Computed values

Calculations on CsClF<sub>2</sub> (Pnnm) with PBEsol yield a Θ<sub>D</sub> (elastic) of 111.0 K.

Calculations on AgAlTe2 (I-42d) with HLE16 yield an average electronic part of the relative permittivity of 6.185 and a n<sub>∞</sub> (orientational average) of 2.487.

Calculations on GeSiO<sub>4</sub> (P222<sub>1</sub>) with HSE06 yield a density ρ of 2.893 g/cm³, a mean nearest-neighbour (NN) spacing of 1.656 Å, an a of 5.033 Å, a unit-cell edge length b of 7.524 Å, a length of lattice vector c of 4.993 Å and a mean bond length between the Ge site and its 4 nearest neighbours of 1.731 Å.

With TPSS, we obtain for Zn<sub>5</sub>S<sub>4</sub>Se (R3m) a theoretical energy band gap of 1.78 eV.

With optB88-vdW, we obtain for Rb2NaRhF6 (Fm-3m) a volume of 15.5 Å3/atom. As measured, it has a volume of 15.31 Å³/atom (diffraction).

Calculations on NbNi2Cu (P4/mmm) with HISS yield a Θ<sub>D</sub> (elastic) of 348.1 K.

With r2SCAN+D3(BJ), we obtain for LiAlS<sub>2</sub> (I-42d) a theoretical energy band gap of 4.03 eV.

With PBEsol, we obtain for SrAgZn<sub>2</sub>Al (Imm2) a DOS within ~0.2 eV of E<sub>F</sub> of 0.530 states/eV per atom, a VRH shear modulus G of 23.12 GPa, a Young's modulus E in the Hill approximation of 61.60 GPa, an orientationally averaged unscreened plasma frequency of 5.896 eV, a (ρλ)_avg over directions of 10.96 10⁻¹⁶ Ω m² and an isotropic Poisson ratio (VRH) of 0.332.

Calculations on CdHg<sub>5</sub>Te<sub>6</sub> (P3m1) (+0.8% uniaxial strain along [0001]) with PBEsol yield a volume of 34.6 Å3/atom.

Calculations on TaPt2 (Cmcm) (+1.5% uniaxial strain along [100]) with MACE-MPA-0 (machine-learned potential) yield a volume of 16.4 Å3/atom. As measured, unstrained TaPt2 (Cmcm) has a volume of 15.90 Å³/atom (diffraction).

Calculations on Y<sub>2</sub>RuPdZn (Imm2) with r2SCAN yield a minimum optical phonon frequency ω<sub>min</sub> at the Γ point (imaginary modes negative) of 109.7 1/cm.

With r2SCAN, we obtain for CdSb<sub>2</sub> (P4<sub>3</sub>2<sub>1</sub>2) a volume of 36.0 Å3/atom.

With r2SCAN, we obtain for MgZn<sub>3</sub>STe<sub>3</sub> (Amm2) (remark: without LO-TO splitting) a maximum zone-center phonon frequency (no LO-TO splitting) of 311 1/cm.

With r2SCAN+rVV10, we obtain for GeSe (R-3m) a density ρ of 5.306 g/cm³, a mean nearest-neighbour (NN) spacing of 2.547 Å, an a of 3.757 Å, a length of lattice vector c of 23.28 Å and a mean bond length between the Se site and its 3 nearest neighbours of 2.547 Å. Measurements on GeSe (Pnma) find a density of 5.6 g/cm³.

With PBEsol, we obtain for Ba<sub>2</sub>BeN<sub>2</sub> (I4/mmm) (remark: doubtful) an ε(0) of 44.8.

Calculations on Ga<sub>2</sub>Al<sub>2</sub>PSb<sub>3</sub> (Amm2) with PET-OMat-S (machine-learned potential) yield a B<sub>0</sub> of 51 GPa.